Calculated properties

nickel by DFT-PBEsol → net moment 0.60 μB/atom; vs lab value: saturation moment per atom = 0.6 μB (fcc)
dimagnesium plumbide, (110) surface slab, approximately 10 Å thick, with Si on the outermost Pb sites by DFT-PBE → calculated band gap 0.00 eV
orthorhombic InS [Pnnm] by DFT-PBEsol → lattice constant a 4.369 Å, lattice constant b 10.66 Å, lattice constant c 3.941 Å; vs lab value: a = 4.451, b = 10.65, c = 3.946 Å (orthorhombic, single crystal, 275 K, single-crystal X-ray diffraction, on the paper's own axes)
antimony(III) bromide [C2/m], isolated sheet, layer number N = 1 by PBE+D3(BJ) → electron affinity 4.19 eV
iron cobalt oxide Fe2CoO3 [I4/mmm], (001) facet, d_slab = 12.6 Å by DFT-PBEsol → mean distance to the nearest neighbour 2.071 Å, distance between the film's outermost nuclei 10.78 Å, shortest distance between two atoms 2.004 Å
ZrTiSn2S8 [P2], sheet, 1 layer by DFT (LDA) → ionization energy 6.68 eV
intermetallic ScTaMo4 [F-43m], neutral Ta vacancy, 24-atom supercell, elemental reference states by MACE-MPA-0 (machine-learned potential) → defect formation energy 4.16 eV
inverse perovskite Ba3OPb by DFT-PBEsol → lattice constant a 5.452 Å, density 6.508 g/cm³, mean distance to the nearest neighbour 2.952 Å, mean distance from Ba to its 2 nearest neighbours 2.726 Å; vs lab value: a = 5.459 Å (diffraction)
Hf5Si3 [P63/mcm], neutral H interstitial, 32-atom cell by DFT-PBE → density of states within about 0.4 eV of the Fermi level 0.532 states/eV per atom
ordered In0.75Ga0.25Sb0.5P0.5 [Amm2] by r2SCAN+D3(BJ) → bulk modulus 59 GPa
manganese zinc sulfide MnZnS2 [P3m1], (11-20) facet, d_slab = 7.7 Å by DFT-HSE06 (remark: not the ground state) → net moment 1.25 μB/atom
lanthanum scandium bismuth oxide LaSc2BiO6 [Pmm2] by DFT-PBEsol → lattice constant a 3.800 Å, lattice constant b 7.747 Å, lattice constant c 4.980 Å, density 6.046 g/cm³, mean distance to the nearest neighbour 2.070 Å, mean distance from Sc to its 5 nearest neighbours 2.036 Å
LuNbO8Si2 [I-4m2] by DFT-PBE → lattice constant a 6.638 Å, lattice constant c 5.964 Å, density 5.713 g/cm³, mean distance to the nearest neighbour 1.720 Å, mean distance from Nb to its 8 nearest neighbours 2.141 Å
BaFe2O8P2(100) surface [P-1], d_slab = 4.0 Å by DFT-PBE → surface energy 0.42 J/m2
AlB3N4(11-20) surface [P3m1], d_slab = 4.0 Å by DFT (LDA) (remark: doubtful: it includes the strain energy of another functional's geometry) → surface energy 2.23 J/m2
BaB2S4 [Cc], neutral B-on-S antisite (site 1 of 4), 28-atom cell, from the pure elements by DFT-PBE (remark: doubtful: it includes the strain energy of another functional's geometry) → defect formation energy 3.46 eV
NbSSe [R3m], isolated sheet, number of layers: 4 by LDA (VWN) → density of states within about 0.2 eV of the Fermi level 0.890 states/eV per atom
lanthanum silicide La3Si2 [P4/mbm], Si-site Bi, 1 out of 12 by DFT-PBEsol → substitution energy -0.22 eV
intermetallic AgZn2(10-10) surface [P63/mmc], d_slab = 8.8 Å by DFT-PBEsol → density of states within about 0.2 eV of the Fermi level 0.386 states/eV per atom
GeSiW(100) surface [Cmcm], d_slab = 9.3 Å by DFT-PBEsol (remark: doubtful: it includes the strain energy of another functional's geometry) → surface energy 2.19 J/m2
TaMoN2 [P-3m1], (10-10) surface, 9.9 Å film by DFT-PBEsol → work function 4.33 eV
3C-carborundum(110) surface [F-43m], H-capped slab of thickness 7.7 Å by HSE06@PBE → electron affinity 2.69 eV
ordered LiGaSe1.5S0.5 [Cm] by DFT-PBEsol → highest zone-centre vibration of the computed cell 460.7 cm⁻¹, energy of mixing from LiGaS2 and LiGaSe2 in the R3m structure 27.39 meV/atom
BInP2 [R3m], neutral antisite P on the B sublattice, periodic cell with 28 atoms by r2SCAN+D3(BJ) → density of states within about 0.4 eV of the Fermi level 0.098 states/eV per atom